DFT results

2H-vanadium(IV) selenide was studied in LDA (VWN), where its magnetic moment equals 0.27 μB/atom.

nickel monotelluride (NiTe) (I4/m, no. 87) was studied in PET-OMat-S (machine-learned potential), where its atomic volume equals 20.3 Å3/atom. Experimentally, NiTe (P63/mmc) has a volume of 18.15 Å³/atom (diffraction).